Computed values

An isolated sheet of TaS2 was studied in DFT (r2SCAN), where its density of states within about 0.2 eV of the Fermi level equals 0.531 states/eV per atom. Within DFT (PBEsol), Fe6InSb (P4/mmm, no. 123) (under biaxial strain of +1.2% in the (001) plane) is found to have a density of states within about 0.2 eV of the Fermi level of 0.920 states/eV per atom, a spin polarisation near the Fermi level of -40.36 %, a largest spin moment on one atom of 2.375 μB, a magnetocrystalline anisotropy (positive for an easy axis) of -0.044 meV/atom, a magnetocrystalline anisotropy per volume (positive for an easy axis) of -0.533 MJ/m³ and an orbital moment of the most magnetic element of 0.064 μB. V3Cr3Sb2 (R32, no. 155) (20 GPa) was studied in hybrid DFT (HSE06) (remark: doubtful: the run may have ended in a false, metastable or unconverged electronic or spin state), where its density of states within about 0.2 eV of the Fermi level equals 0.431 states/eV per atom. Fe (Fm-3m, no. 225) (shear strain of +2.4% between the [001] and [110] directions) was studied in PBEsol+SOC, where its density of states within about 0.2 eV of the Fermi level equals 1.634 states/eV per atom, its largest spin moment on one atom equals 0.406 μB and its largest orbital moment on one atom, in size equals 0.010 μB. Experimentally, unstrained Fe (γ (fcc)) has an ordered moment of 0.7 μB (for Fe, precipitates in fcc copper, 1.5-4.6 K, neutron diffraction). Within DFT (r2SCAN), BeCu4S5 (R3m) is found to have a density of states within about 0.2 eV of the Fermi level of 0.635 states/eV per atom. Within r2SCAN-L, V4Pt (Fmmm, no. 69) (12 GPa) is found to have a density of states within about 0.2 eV of the Fermi level of 1.123 states/eV per atom. HfTiCSi (Pm, no. 6) (under biaxial strain of +1% in the (100) plane) was studied in DFT (PBEsol), where its density of states within about 0.2 eV of the Fermi level equals 0.401 states/eV per atom, its energy relative to the unstrained cell equals 2.733 meV/atom and its mean in-plane stress, positive in tension equals 3.183 GPa. C15 TaCo2 was studied in hybrid DFT (HSE06), where its density of states within about 0.2 eV of the Fermi level equals 0.717 states/eV per atom, its spin polarisation near the Fermi level equals -24.72 % and its largest spin moment on one atom equals 2.109 μB. CoAlSn (I4mm, no. 107) was studied in DFT (PBEsol), where its density of states within about 0.2 eV of the Fermi level equals 0.463 states/eV per atom and its mean Fermi velocity equals 5.071 10⁵ m/s. Within hybrid DFT (HSE06), PbZn4S5 (I4/mmm, no. 139) is found to have a density of states within about 0.2 eV of the Fermi level of 0.059 states/eV per atom. Within hybrid DFT (HSE06), PrCuAl3 (I4mm, no. 107) is found to have a density of states within about 0.2 eV of the Fermi level of 0.226 states/eV per atom, a spin polarisation near the Fermi level of -7.33 % and a largest spin moment on one atom of 2.025 μB. NiAs-type TiSe was studied in r2SCAN+SOC, where its density of states within about 0.2 eV of the Fermi level equals 0.619 states/eV per atom and its mean Fermi velocity equals 2.364 10⁵ m/s. FeNiAl2 (P4/mmm, no. 123) was studied in DFT (r2SCAN), where its density of states within about 0.2 eV of the Fermi level equals 0.472 states/eV per atom and its mean Fermi velocity equals 3.723 10⁵ m/s. Y4IrSe3 (Cmmm) was studied in AM05, where its density of states within about 0.2 eV of the Fermi level equals 0.657 states/eV per atom. Within DFT (r2SCAN), HfZrTaS6 (R3, no. 146) (in the HfZrTaSe6 lattice) is found to have a density of states within about 0.2 eV of the Fermi level of 0.529 states/eV per atom. Within MGGAC, RuPtP (F-43m, no. 216) (under biaxial strain of -1% in the (110) plane) is found to have a density of states within about 0.2 eV of the Fermi level of 0.318 states/eV per atom and a mean Fermi velocity of 8.940 10⁵ m/s. Mg5Zr4 (I4/mmm, no. 139) (under biaxial strain of +2% in the (110) plane) was studied in DFT (PBEsol), where its density of states within about 0.2 eV of the Fermi level equals 0.733 states/eV per atom, its energy relative to the unstrained cell equals 4.475 meV/atom and its mean in-plane stress, positive in tension equals 1.565 GPa. Within LAK, L10 CoNi (optimized from a Cmmm geometry) is found to have a density of states within about 0.2 eV of the Fermi level of 0.613 states/eV per atom, a mean Fermi velocity of 4.833 10⁵ m/s, a spin polarisation near the Fermi level of -58.05 % and a largest spin moment on one atom of 1.983 μB. Measurements on CoNi (alloy, Fm-3m) find an ordered moment of 1.8 μB (for Co, neutron diffuse scattering). Within DFT (PBEsol), La2Cu2PbSn (P-6m2, no. 187) (under biaxial strain of -1.6% in the (0001) plane) is found to have a density of states within about 0.2 eV of the Fermi level of 0.397 states/eV per atom, an energy relative to the unstrained cell of 6.201 meV/atom and a mean in-plane stress, positive in tension of -2.537 GPa. Within AM05, V2CSb (P63/mmc, no. 194) (in the Ti2CSb lattice) is found to have a density of states within about 0.2 eV of the Fermi level of 0.964 states/eV per atom. MnCu2B4 (Immm, no. 71) was studied in DFT (PBEsol), where its density of states within about 0.2 eV of the Fermi level equals 0.436 states/eV per atom, its spin polarisation near the Fermi level equals -7.49 %, its largest spin moment on one atom equals 1.847 μB, its magnetocrystalline anisotropy (positive for an easy axis) equals 0.022 meV/atom, its magnetocrystalline anisotropy per volume (positive for an easy axis) equals 0.430 MJ/m³ and its orbital moment of the most magnetic element equals -0.017 μB. RuPt3Al4 (P4/mmm, no. 123) was studied in LDA (VWN), where its density of states within about 0.2 eV of the Fermi level equals 0.286 states/eV per atom. IrRuZnGa (F-43m, no. 216) was studied in DFT-LDA, where its density of states within about 0.2 eV of the Fermi level equals 0.905 states/eV per atom and its mean Fermi velocity equals 4.439 10⁵ m/s. Within optB88-vdW, Ca2MoAgO6 (C2/m, no. 12) is found to have a density of states within about 0.2 eV of the Fermi level of 0.393 states/eV per atom. Within DFT (r2SCAN), LaYNi2Ge4 (Amm2, no. 38) is found to have a density of states within about 0.2 eV of the Fermi level of 0.417 states/eV per atom. Within HLE17, AgPtCu2 (P2/c, no. 13) (under biaxial strain of +2% in the (001) plane) is found to have a density of states within about 0.2 eV of the Fermi level of 0.282 states/eV per atom. Within TM, LiPtNiGa (F-43m) is found to have a density of states within about 0.2 eV of the Fermi level of 0.449 states/eV per atom and a mean Fermi velocity of 5.201 10⁵ m/s. LaAgIn4Ga2 (P4/mmm, no. 123) was studied in SCAN+rVV10, where its density of states within about 0.2 eV of the Fermi level equals 0.269 states/eV per atom. Within rev-vdW-DF2, Pd3SeS5 (R3) (-2% biaxial strain in the (0001) plane) is found to have a density of states within about 0.2 eV of the Fermi level of 0.349 states/eV per atom, an energy relative to the unstrained cell of 7.813 meV/atom and a mean in-plane stress, positive in tension of -3.550 GPa. Within optB86b-vdW, Pt2NiAl3 (R3m, no. 160) is found to have a density of states within about 0.2 eV of the Fermi level of 0.474 states/eV per atom. Within MS1, Sc5FeAg4 (P4/mmm) is found to have a density of states within about 0.2 eV of the Fermi level of 0.660 states/eV per atom. NbMo3 (P21/m) was studied in DFT-LDA, where its density of states within about 0.2 eV of the Fermi level equals 0.765 states/eV per atom.